First-principles data

formula & measured & theory & result \\
\hline
tetragonal CsPb$_{2}$Br$_{5}$ & a = 8.48, c = 15.25 Å (body-centered tetragonal, 300 K) & vdW-DF-cx & unit cell dimension a 8.420 Å; cell parameter along the c axis 14.963 Å \\
orthorhombic PtGe & a = 5.732, b = 3.701, c = 6.088 Å (diffraction, on the paper's own axes) & PBEsol & unit cell dimension a 5.734 Å; b-axis lattice constant 3.711 Å; cell parameter along the c axis 6.079 Å \\